DFT results

Compound & Space group & System & Functional & Volume [Å³ per atom] & measured \\
\hline
In2 Li1 Mg2 & Cmcm & NM calculation & r²SCAN & 21.6 & - \\
La1 Li2 O7 Ta2 & I4/mmm & - & r²SCAN & 12.0 & volume 12.25 Å³/atom (diffraction) \\
Cs1 F4 Se1 Ta1 & Ama2 & - & r2SCAN+rVV10 & 22.8 & - \\
Cu3 Li1 S2 & P-4m2 & - & HSE & 14.5 & - \\
Sb2 Sn1 Te1 & R3m & - & r²SCAN & 33.2 & - \\
Ru3IrAs12 & R-3 & - & r²SCAN & 19.3 & - \\
Ra2CuSe & P3m1 & - & r²SCAN & 39.9 & - \\
Y8Ru4N3 & P4/mmm & - & r2SCAN+rVV10 & 18.2 & - \\